Simulation summary

formula & symmetry & case & functional & remark & electron affinity [eV] & measured \\
\hline
iron arsenic sulfide (100) surface & #14 & 15.6 Å thick film & r²SCAN & doubtful & 4.8 & - \\
tungsten disulfide & - & 2D sheet & HSE06 & - & 3.8 & - \\
W4SeS7 & R3m & sheet, 1 layer & r²SCAN & doubtful & 3.9 & - \\
CdSb-type zinc monoantimonide (010) surface & - & 11.5 Å thick film & WC & - & 4.0 & - \\
ordered LiCl$_{0.75}$Br$_{0.25}$ (11$\bar{2}$0) surface & #166 & 9.3 Å thick film & GGA-PBEsol & - & 1.3 & - \\
Pt1 S1 Te1 & #156 & 2D sheet, layer number N = 1 & GGA-PBE & doubtful & 3.8 & - \\
ordered Si$_{0.5}$Ge$_{0.25}$Sn$_{0.25}$ (11$\bar{2}$0) surface & #160 & slab thickness 4.1 Å, H-passivated & HSE06 & - & 2.6 & - \\
ordered Cs$_{0.5}$Na$_{0.5}$F (11$\bar{2}$0) surface & #166 & 9.5 Å thick film & GGA-PBE & - & 1.0 & - \\
Se1 Te11 (001) surface & #5 & 5.9 Å thick film & revPBE & - & 3.7 & - \\
ordered Sb$_2$Se$_{1.5}$Te$_{1.5}$ & #8 & 2D sheet, 3-layer slab & LDA & doubtful & 4.7 & - \\
magnesium metagermanate (100) surface & #12 & 16.0 Å thick film & LDA & - & 4.9 & - \\
beta-silicon carbide (110) surface & - & slab thickness 7.8 Å, H-passivated & RPBE+D3 & - & 2.9 & - \\
WMoTe4 & C2/m & sheet, 2 layers & RPBE & - & 3.6 & - \\
brucite MgH2O2 & P-3m1 & sheet, 3 layers & HSE06@PBE & - & 0.9 & - \\
aluminum nitride (110) surface & #216 & 10.8 Å thick film & r²SCAN & - & 2.6 & AlN (phase not stated): electron affinity = 1.9 eV (clean surface, approximate) \\
alpha-MoO3 & Pnma & sheet, 2 layers & PBE0@PBE & - & 5.8 & MoO3 (Pnma): electron affinity = 6.4 eV \\
Pd1 Se1 Te1 (11$\bar{2}$0) surface & #156 & 3.9 Å thick film & GGA-PBEsol & - & 4.1 & - \\
ordered In$_{0.5}$Al$_{0.5}$N (010) surface & #33 & 10.0 Å thick film & GGA-PBE & - & 4.2 & - \\
gallium(II) sulfide & #166 & 2D sheet, 4-layer slab & PBEsol+D3(BJ) & - & 4.1 & - \\
rock-salt sodium chloride (110) surface & - & 4.0 Å thick film & MS2 & - & 1.7 & NaCl (Fm-3m): electron affinity = 0.5 eV \\
titanium dioxide(B) & #12 & (001) facet, 6.3 Å thick film & r²SCAN & - & 4.2 & TiO2 (rutile, P42/mnm): electron affinity = 3.9 eV (approximate) \\
diaspore (HAlO2) & Pnma & (010) surface, 7.1 Å film & HSE06@PBE & - & 2.2 & - \\
NaCl-type tin selenide (001) surface & - & 17.8 Å thick film & GGA-PBE & - & 3.9 & SnSe (orthorhombic (GeS-type, Pnma)): electron affinity = 4.03 eV ((100) face, photoemission plus optical absorption) \\
ordered Mg$_{0.5}$Cd$_{0.5}$I$_2$ & - & neutral $\mathrm{Mg_{Cd}}$ center in a sheet, calculated in a cell of 36 atoms & HSE06 & - & 3.5 & - \\
TiRuTe & F-43m & (110) surface, 8.6 Å film & r²SCAN & - & 3.7 & - \\
ordered Ga$_{0.2}$Al$_{0.8}$Sb (010) surface & #44 & 10.9 Å thick film & HSE06@PBE & - & 3.9 & - \\
ordered Mg$_{0.75}$Zn$_{0.25}$O (11$\bar{2}$0) surface & #166 & 6.0 Å thick film & GGA-PBEsol & - & 3.4 & - \\
Al3 Ga1 In2 Se3 Te3 & - & 2D sheet & revPBE & doubtful & 3.1 & - \\
Bi1 Sb1 Se1 Te2 & - & 2D sheet & GGA-PBE & doubtful & 4.5 & - \\
C2 Cs2 Pd1 (11$\bar{2}$0) surface & #164 & 8.6 Å thick film & GGA-PBE & - & 1.6 & - \\
ferroelectric lithium niobate (11$\bar{2}$0) surface & - & 7.8 Å thick film & GGA-PBE & - & 4.1 & LiNbO3 (R3c): electron affinity = 1.5 eV \\
Al1 As2 Ga3 P2 (11$\bar{2}$0) surface & #160 & 7.9 Å thick film & r²SCAN & - & 4.1 & - \\